Simulation summary

| crystal | symmetry | system | measured | theory | remark | theoretical band gap [eV] |
|---|---|---|---|---|---|---|
| cubic rubidium sulfide | - | +1.6% biaxial strain in the (001) plane | - | PBE0@PBE | - | 3.68 |
| rock salt calcium selenide | - | +2.4% biaxial strain in the (001) plane, other dimensions held | unstrained CaSe (NaCl structure, Fm-3m): band gap = 3.85 eV (2 K, indirect, X-Gamma) | GLLB-SC | - | 4.16 |
| Ti2ScN | P63/mmc | - | - | r²SCAN | - | 0.00 |
| CdCl2-type cadmium bromide | - | +4.5% uniaxial strain along [11-20] | unstrained CdBr2 (R-3m): band gap = 4.5 eV | r²SCAN+D3(BJ) | - | 3.26 |
| zinc selenide | - | at 2 GPa | ZnSe (zincblende, F-43m) at ambient pressure: band gap = 2.82 eV (direct) | GW (G0W0 from PBE) | - | 2.53 |
| alpha-alane (aluminum hydride) | - | -0.75% biaxial strain in the (0001) plane | unstrained AlH3 (R-3c): optical gap = 3.72 eV (powder, UV-vis diffuse reflectance absorption edge) | GW (G0W0 from PBE) | - | 4.52 |
| δ′-NbN | P63/mmc | -1% biaxial strain in the (0001) plane | unstrained NbN (δ, cubic, Fm-3m): band gap = 0 eV (a metal, no gap) | GGA-PBEsol | - | 0.00 |
| hcp Li | P63/mmc | -3% uniaxial strain along [0001] | unstrained Li (phase not stated): band gap = 0 eV (a metal, no gap) | GGA-PBEsol | - | 0.00 |
| cubic perovskite rubidium magnesium fluoride | - | - | - | GGA-PBEsol | - | 7.12 |
| zinc telluride | - | +3% biaxial strain in the (001) plane, other dimensions held | unstrained ZnTe (cubic, F-43m): band gap = 2.25 eV (300 K) | r²SCAN | - | 1.48 |
| 2H delafossite silver aluminate | - | - | AgAlO2 (Pna21): band gap = 2.95 eV (powder) | GLLB-SC | - | 2.73 |
| KSnAs | P63mc | - | optical gap = 0.65 eV (from a Tauc plot for an indirect gap, at an unstated temperature, by diffuse reflectance) | PBE0@PBE | doubtful: the step to a band edge, which was taken from another method's bands, may not hold here | 1.38 |
| TlGaPAs | R3m | - | - | PBEsol0 | - | 0.83 |
| InGaBP3 | Imm2 | on the lattice of InGaBAs3 | - | HSE06 | - | 1.17 |
| TaWMo2 | P2/m | - | - | r²SCAN | - | 0.00 |
| VFeSb | F-43m | - | - | r²SCAN | - | 0.60 |